DFT results

MgTi(BO3)2 in R-3, No. 148 by DFT (r2SCAN) -> volume per atom 9.1 A^3/atom
PtHfTeSe6 in P1, No. 1 by r²SCAN+rVV10 -> volume per atom 26.9 A^3/atom
Sn2GeAs4 in C2/m, No. 12 by r²SCAN+rVV10 -> volume per atom 27.6 A^3/atom
Mg2SiO4 in P1, No. 1 by DFT (r2SCAN) -> volume per atom 12.6 A^3/atom [observed: Mg2SiO4 (Pnma): volume 10.34 Å³/atom (diffraction)]
La2VO5 in P21 by r²SCAN+U -> volume per atom 12.8 A^3/atom
Ba3FeTiN4 in C2/m by DFT (r2SCAN) -> volume per atom 20.4 A^3/atom
Mg3SnP2Se2 in P-4m2, No. 115 by r²SCAN+rVV10 -> volume per atom 25.3 A^3/atom
AuV3O6 in Pm, No. 6 by r²SCAN+U -> volume per atom 11.8 A^3/atom
Na3Mn2P3 in P21, No. 4 by DFT (r2SCAN) -> volume per atom 19.7 A^3/atom
Be2NH in R-3m, No. 166 by SCAN -> volume per atom 7.0 A^3/atom
CaI2 in Pbcn by DFT (r2SCAN) -> volume per atom 41.6 A^3/atom
Ru2P2S in Pnnm, No. 58 by r²SCAN+rVV10 -> volume per atom 15.8 A^3/atom
SrCaNd2Co4 in Pm, No. 6 by DFT (r2SCAN) -> volume per atom 25.9 A^3/atom
Cu2MnHfS4 in P21/m, No. 11 by r²SCAN+rVV10 -> volume per atom 18.6 A^3/atom
NiSc2SbO6 in P-31m, No. 162 by r²SCAN+U+rVV10 -> volume per atom 12.2 A^3/atom
W2FeSn in P2/m, No. 10 by DFT (r2SCAN) -> volume per atom 17.1 A^3/atom
Ni2FeGe in Fm-3m by DFT (r2SCAN) -> volume per atom 11.6 A^3/atom
ScInHfS5 in R3m, No. 160 by r²SCAN+rVV10 -> volume per atom 23.0 A^3/atom
Au4PCl in Cmcm, No. 63 by r²SCAN+rVV10 -> volume per atom 21.6 A^3/atom
Ge2SiP4 in P-3m1, No. 164 by r²SCAN+rVV10 -> volume per atom 19.6 A^3/atom
ZrZnBi2 in I4/mmm by r²SCAN+rVV10 -> volume per atom 25.3 A^3/atom
Ba3SrSc2Os2O12 in Pn-3m, No. 224 by DFT (r2SCAN) -> volume per atom 13.4 A^3/atom
BiAl3Te6 in P63/mcm, No. 193 by r²SCAN+rVV10 -> volume per atom 30.7 A^3/atom
CuPI5 in P-42m, No. 111 by r²SCAN+rVV10 -> volume per atom 40.3 A^3/atom
Zr2Ir3Pt3 in P4mm by DFT (r2SCAN) -> volume per atom 15.8 A^3/atom
La2MgO4 in Pnma, No. 62 by DFT (r2SCAN) -> volume per atom 16.8 A^3/atom
Co4GeSi in P3m1 by DFT (r2SCAN) -> volume per atom 11.0 A^3/atom
GaAl3O6 in Cm, No. 8 by DFT (r2SCAN) -> volume per atom 9.6 A^3/atom
YScO3 in R3c, No. 161 by r²SCANh -> volume per atom 12.8 A^3/atom
CaMgCoSnS4 in Pm by DFT (r2SCAN) -> volume per atom 22.4 A^3/atom
NiPd2F6 in P21/c, No. 14 by r²SCAN+U -> volume per atom 12.8 A^3/atom
TiNb2O5 in P-1 by r²SCAN+U -> volume per atom 11.8 A^3/atom